r²SCAN predicts that Zr6CuBi2 (#189) has a lowest optical phonon frequency at Γ (imaginary shown as negative) of 79.38 cm^-1.
r2SCAN+rVV10 gives Ti2Ru7 (#69) (same cell size and shape as Ti2Al7) an electronic DOS in a window of about ±0.2 eV centered on the Fermi energy of 1.476 states/eV per atom.
mTASK gives CuBS2 (#122) ((100)-plane biaxial strain: +0.8%) a calculated VBM–CBM gap of 2.48 eV. Measurements on CuBS2 (I-42d) find an optical gap of 3.61 eV (at an unstated temperature, by diffuse reflectance, on a powder).
SevenNet-0 (machine-learned potential) predicts that Li2C2N2SeS (#1) (P1 chemical order, 67% hetero-pairs) has a volume of 22.8 Å^3/atom.
r²SCAN gives tetragonal BaWO4 ((001)-plane biaxial strain: -2.25%) a strain energy E_s of 6.806 meV/atom and a mean biaxial stress (tension positive) of -2.752 GPa.
r²SCAN gives ZnSnSeTe (I-4m2) an electronic DOS in a window of about ±0.2 eV centered on the Fermi energy of 0.233 states/eV per atom.
SevenNet-0 (machine-learned potential) predicts that CaCu2Te2 (P-3m1) (remark: doubtful: the cell is unstable against strain in DFT) has an elastic stiffness coefficient c11 of 72.85 GPa, an elastic stiffness coefficient c12 of 46.45 GPa, an elastic stiffness coefficient c13 of 45.45 GPa, an elastic stiffness coefficient c33 of 73.55 GPa and an elastic stiffness coefficient c44 of -49.14 GPa.
r²SCAN predicts that Ir3CuAl4 (I4/mmm) (I4/mmm order with 42% unlike pairs) has a volume of 13.3 Å^3/atom.
LDA gives Co2NiPd3 (P3m1) a net magnetic moment μ of 0.87 μB/atom.
rVV10 predicts that VMnFeGa (#216) (under uniaxial strain of +3.6% in the [111] direction, other dimensions fixed) has an orbital moment m_orb of the most strongly magnetic element of 0.033 μ_B, a strain energy E_s of 16.97 meV/atom and a σ_uniaxial (tensile > 0) of 11.76 GPa.
LDA predicts that Hf2CrNi (#123) has a net magnetic moment μ of 0.21 μB/atom.
r²SCAN predicts that KGaGeO4 (#82) (under uniaxial strain of -3% in the [110] direction) has an electron band mass of 0.52 m₀.
rVV10 gives C8H6N2O2Se4 (#2) (remark: doubtful) an electron band mass of 0.69 m₀.
r²SCAN gives ZrGe2 (#180) an electronic DOS in a window of about ±0.2 eV centered on the Fermi energy of 0.388 states/eV per atom.
HSE06 predicts that CrAsSiO (#59) (parallel spin configuration) has a net magnetic moment μ of 0.98 μB/atom.
PBEsol predicts that Ba3Sc2Bi4 (C2/m) (-1.5% biaxial strain in the (100) plane) has a calculated VBM–CBM gap of 0.17 eV.
r2SCAN+D4 predicts that Hg2Zn3Se4Te (#160) (2 GPa) has a calculated lowest direct band-gap energy E_dir of 0.227 eV.
HSE06+D3 gives urea (CH4N2O) (#113) a lowest optical phonon frequency at Γ (imaginary shown as negative) of 49.76 cm^-1.
WC predicts that Mo5Al2C2N (#166) (15 GPa) has an electronic DOS in a window of about ±0.2 eV centered on the Fermi energy of 0.883 states/eV per atom.
PBEsol predicts that MgBe3Te4 (#215) has a unit cell dimension a of 5.832 Å, a mass density of 4.703 g/cm³ and an average nearest-neighbor distance of 2.502 Å.
PBEsol gives Cs4Cu2PSb (#38) a mass density of 4.845 g/cm³, an average nearest-neighbor distance of 2.916 Å, a unit cell dimension a of 6.524 Å, a cell length b of 11.30 Å, a c of 7.542 Å and an average of the 15 shortest interatomic distances from the Cs site of 3.961 Å.
LDA gives MoRu3 (Pmm2) (+1% uniaxial strain along [010]) an electronic DOS in a window of about ±0.2 eV centered on the Fermi energy of 0.928 states/eV per atom and a Fermi-surface average of v_F of 4.539 10⁵ m/s.
r2SCAN+rVV10 predicts that Ru2MoAl7Co (Cm) has an electronic DOS in a window of about ±0.4 eV centered on the Fermi energy of 0.317 states/eV per atom, a spin polarisation in the vicinity of the Fermi level of -22.73 % and a maximum atom-resolved spin moment of 1.602 μ_B.
r2SCAN+D3(BJ) predicts that InSb4Te7 (#164) ((0001)-plane biaxial strain: -0.8%) has a unit cell dimension a of 4.253 Å, a c of 24.37 Å, a mass density of 6.505 g/cm³, an average nearest-neighbor distance of 3.026 Å, a shortest Te–X distance (X in the first shell) of 2.994 Å and a distance from tellurium to the furthest atom in its first coordination sphere of 3.168 Å.
MGGAC predicts that VFePd4 (Cmmm) has a calculated VBM–CBM gap of 0.00 eV.
r2SCAN+rVV10 predicts that KCoBr3 (#194) (nonmagnetic calculation) (remark: doubtful: it includes the strain energy of another functional's geometry) has a relative energy (reference: run with ferromagnetic initial moments) of 1125 meV per Co atom.
PBEsol predicts that Fe3Cu4 (#146) has a ΔH_f of 0.16 eV atom⁻¹.
HSE06 gives Zn2GaSn (Pmma) (remark: doubtful) an electronic DOS in a window of about ±0.2 eV centered on the Fermi energy of 0.278 states/eV per atom.
rev-vdW-DF2 gives BaPd2Ga (#166) ((0001)-plane biaxial strain: -1%) an electronic DOS in a window of about ±0.2 eV centered on the Fermi energy of 0.472 states/eV per atom and a Fermi-surface average of v_F of 5.098 10⁵ m/s.
HSE06 gives Na4CuI5 (#166) a volume of 31.7 Å^3/atom.
LAK gives Ru2NiAl3 (#123) (under uniaxial strain of -1.6% in the [001] direction) an electronic DOS in a window of about ±0.2 eV centered on the Fermi energy of 0.530 states/eV per atom.
MACE-MPA-0 (machine-learned potential) gives Ru4CoAl3 (#123) (remark: not the ground state) a volume of 13.3 Å^3/atom.